DFT results

[HSE] MgCdGe in No. 216, uniaxially strained by +2.25% along [111]: cell volume per atom = 23 A^3/atom
[optPBE-vdW] Pd8SbP2 in No. 12: formation energy from the elements = -0.4 eV/atom
[TPSSh] Ga2SSe2 in No. 9: calculated Eg^dir = 2.439 eV
[PBEsol+D3] laitakarite (Bi4Se3), uniaxially strained by -1.2% along [11-20]: calculated energy band gap = 0.0 eV
[r²SCAN] Hg2SeTe in No. 115: calculated density = 7.744 g/cc, ⟨dNN⟩ = 2.740 angstrom
[BEEF-vdW] SnP in No. 164 (remark: doubtful: it relaxed to a cell whose proportions differ from the given one's by over 8%): calculated energy band gap = 0.0 eV
[QSGW] GeSiO4 in No. 109, ε_biax = -1.5% in the (001) plane: calculated energy band gap = 7.4 eV
[MGGAC] ZnGa2S4 in No. 164: directionally averaged hole effective mass (harmonic mean) = 0.598 m0
[rVV10+SOC] α-O in No. 12, ε_biax = -3% in the (100) plane: magnetic moment = 1.0 μB per atom
[r²SCAN] Sn9Si7 in P3m1, at 4 GPa: cell length a = 4.181 angstrom, cell length c = 27.90 angstrom, calculated density = 4.974 g/cc, ⟨dNN⟩ = 2.532 angstrom, shortest bond length from Sn to its first coordination sphere = 2.529 angstrom, maximum first-shell bond length around tin = 2.765 angstrom
[PET-MAD-S 1.6 (machine-learned potential)] BaSbTe2F in No. 123: lowest optical phonon frequency at Γ (imaginary shown as negative) = -85.98 cm⁻¹
[r²SCAN+D3(BJ)] 4H-SnS2 in P63mc, at 2 GPa: photon energy at which the absorption coefficient reaches 10 μm⁻¹ = 2.591 eV, reflectance (589 nm) = 27.14 %, 589 nm refractive index = 3.174, k at 589 nm = 0.035, 193 nm refractive index = 2.482, k at 193 nm = 2.455 [experiment: SnS2 (CdI2 type, P-3m1) at ambient pressure: refractive index = 2.72 (single crystal, at 2100 nm, in the basal plane, 300 K, reflectivity)]
[HSE] InSnCrCl6 in No. 143: maximum spin magnetic moment on a single atom = 2.841 μ_B
[MACE-MPA-0 (machine-learned potential)] CuFeNi4 in No. 47: cell volume per atom = 11 A^3/atom
[DFT-LDA] XeF2 in No. 139: cell volume per atom = 19 A^3/atom
[GGA-PBEsol] HfZr3Ni2Ge2Si2 in No. 8, P = 10 GPa: cell volume per atom = 15 A^3/atom
[MACE-MPA-0 (machine-learned potential)] CrV3C2N2 in No. 187: lowest optical phonon frequency at Γ (imaginary shown as negative) = 99.56 cm⁻¹
[DFT-LDA] Pb2CdBi2 in I4/mmm: DOS within ~0.2 eV of EF = 0.401 states/eV per atom
[HSE] MnTe5 in No. 65 (remark: not the ground state): calculated energy band gap = 0.0 eV
[Stillinger-Weber (force field)] Cd5HgS3Te3 in No. 8: cell volume per atom = 29 A^3/atom
[r²SCAN+SOC] BaBi2 in No. 227: DOS within ~0.2 eV of EF = 0.622 states/eV per atom
[r²SCAN+rVV10] V2Mn4GeSi in No. 123, P4/mmm configuration, 67% heteroatomic pairs (remark: doubtful): calculated energy band gap = 0.0 eV
[r²SCAN] CoPtCuAl3 in Cmmm: calculated density = 8.569 g/cc, ⟨dNN⟩ = 2.502 angstrom, cell length a = 4.089 angstrom, b lattice parameter = 12.34 angstrom, cell length c = 12.24 angstrom, average of the 14 shortest interatomic distances from the Co site = 2.662 angstrom
[HLE17] Rb3TcO4 in No. 121 (remark: doubtful): directionally averaged hole effective mass (harmonic mean) = 9.113 m0
[N12] ScCo2Al5 in No. 139: cell volume per atom = 14 A^3/atom
[r²SCAN+rVV10] SnGe3O6 in No. 146: single-crystal elastic constant C33 = 35.42 GPa, single-crystal elastic constant C44 = 7.22 GPa, Hill-averaged Poisson ratio = 0.288
[DD-r²SCANH] La2Ti2O7 in No. 12: calculated energy band gap = 6.7 eV [experiment: La2Ti2O7 (monoclinic perovskite, P21): band gap = 3.8 eV]
[HISS] NaBiTi2O6 in No. 12: calculated Eg^dir = 4.711 eV, polycrystalline shear modulus in the Voigt-Reuss-Hill approximation = 43.31 GPa, E_Hill = 110.0 GPa, total-energy difference E − E_C2/c = 18.34 meV/atom, Hill-averaged Poisson ratio = 0.269, longitudinal sound speed in the polycrystalline material = 5.437 km s⁻¹ [experiment: Bi0.5Na0.5TiO3 (rhombohedral perovskite, R3c): band gap = 3.3 eV]
[HSE06+D3] C3H5NS2 in No. 2, P = 6 GPa: cell length a = 4.981 angstrom, b lattice parameter = 5.913 angstrom, cell length c = 7.052 angstrom, calculated density = 2.029 g/cc, ⟨dNN⟩ = 1.206 angstrom, shortest bond length from S to its first coordination sphere = 1.657 angstrom [experiment: C3H5NS2 (P-1): a = 5.484, b = 6.5, c = 7.676 Å (single crystal, 150 K, single-crystal diffraction, on the paper's own axes)]
[rVV10] Nb8Rh in I4/mmm: cell volume per atom = 18 A^3/atom
[HSE] Ag2ZnSiSe2Te2 in No. 5, uniaxially strained by +1% along [100]: calculated Eg^dir = 1.211 eV
[GGA-PBEsol] Sc2CrNi9 in No. 123, uniaxially strained by +1.5% along [001]: cell length a = 3.572 angstrom, cell length c = 10.98 angstrom, calculated density = 7.942 g/cc, ⟨dNN⟩ = 2.482 angstrom, shortest bond length from Ni to its first coordination sphere = 2.438 angstrom, maximum first-shell bond length around nickel = 2.664 angstrom